Simulation summary

NaHSe in P2_1/m, no. 11 ([001]–[010] shear strain: +0.75%) was studied in r2SCAN (remark: doubtful), where its directional harmonic mean hole mass ⟨1/mh*⟩⁻¹ equals 0.712 m_e. Within vdW-DF2, Li3GaH6 in C2/m, no. 12 is found to have a CBM effective mass of 0.50 m_e. Within LDA, BaAgNiAl5 in C2/m, no. 12 (uniaxial strain ε = -0.75% along [010]) is found to have a calculated bandgap of 0.00 eV. ZrSnPtS6 in P3m1, no. 156 ((0001) biaxial strain, ε = +1%) was studied in r2SCAN+D3(BJ), where its CBM effective mass equals 0.60 m_e. SrPdP in P6_3/mmc, no. 194 was studied in TM, where its density of states N(E) averaged over approximately EF ± 0.2 eV equals 0.570 states/eV per atom. MgTlAlTe4 in I-4, no. 82 was studied in HSE06, where its calculated bandgap equals 1.21 eV. LaRu2Ge in Cmcm was studied in vdW-DF-cx, where its density of states N(E) averaged over approximately EF ± 0.2 eV equals 0.688 states/eV per atom. bcc In was studied in vdW-DF2, where its atomic volume equals 34.2 A^3/atom. When In (I4/mmm) is measured, the volume is 26.02 Å³/atom (diffraction). Ti6NiAs2 in P-62m, no. 189 was studied in SevenNet-l3i5 (machine-learned potential), where its elastic constant C44 equals 58.24 GPa, its ν_VRH equals 0.359, its polycrystalline longitudinal sound velocity equals 5.363 km s⁻¹, its transverse acoustic velocity vT in polycrystalline form equals 2.517 km s⁻¹ and its θD from the mean sound velocity equals 335.5 K. AuAgSn4 in Fd-3m, no. 227 was studied in PET-OMat-S (machine-learned potential), where its B0 equals 54 GPa. AuPd2CuSn2 in P3m1 (-0.5% uniaxial strain along [1-100]) was studied in r2SCAN, where its density of states N(E) averaged over approximately EF ± 0.2 eV equals 0.306 states/eV per atom, its E(ε) − E(0) equals -1.717 meV/atom and its uniaxial stress σ (positive in tension) equals -1.887 GPa. Within TPSS, face-centered cubic Rh ((110) biaxial strain, ε = +1%) is found to have an atomic volume of 13.9 A^3/atom. As measured, unstrained Rh (Fm-3m) has a volume of 13.75 Å³/atom (diffraction). InB4N2P3 in R3m was studied in GFN1-xTB (tight binding), where its density of states N(E) averaged over approximately EF ± 0.2 eV equals 0.113 states/eV per atom. Mn2FeIr2CoAl2 in P-4m2, no. 115 was studied in vdW-DF-cx, where its net magnetic moment μ equals 0.88 μB/atom. Within PBEsol, AuAg6 in R-3m, no. 166 (under 2.5 GPa pressure) is found to have an atomic volume of 16.5 A^3/atom. Within HSE06, WAgCoCu in F-43m, no. 216 is found to have a calculated bandgap of 0.00 eV.